Calculations on MgZn2O3 (Imm2) (at 5 GPa) with HSE06@PBE yield a calculated min. direct gap of 3.381 eV. Experiment gives MgZn2O3 (alloy, P63mc) a band gap of 3.99 eV (film, optical transmission).
With HSEsol, we obtain for LaNbO4 (P-4m2) a calculated min. direct gap of 3.342 eV. Experiment gives LaNbO4 (C2/c) an optical gap of 4.35 eV (from a fit that allows for excitons, at an unstated temperature, by diffuse reflectance, on a powder).
Calculations on wurtzite InN (P63mc) with HSE06 yield a calculated min. direct gap of 0.383 eV. Experiment gives it a band gap of 0.7 eV (photoluminescence).
Calculations on trigonal AlGaAs2 (P3m1) (+2.4% biaxial strain parallel to (0001)) with GW (G₀W₀@PBEsol) yield a calculated min. direct gap of 1.258 eV.
Calculations on tetragonal WS3 (P4/ncc) with HSE06 yield a calculated min. direct gap of 1.468 eV.
With HSE06+D3(BJ), we obtain for trigonal GaInPAs (P3m1) (external pressure of 4 GPa) a calculated min. direct gap of 0.910 eV.
With GW (G₀W₀@PBEsol), we obtain for diamond cubic Si a calculated min. direct gap of 3.173 eV. Measurements on Si (Fd-3m) find a smallest direct gap of 3.4 eV (300 K).
With HSE06@PBE, we obtain for rhombohedral SnGeTe2 (R-3m) a calculated min. direct gap of 0.499 eV.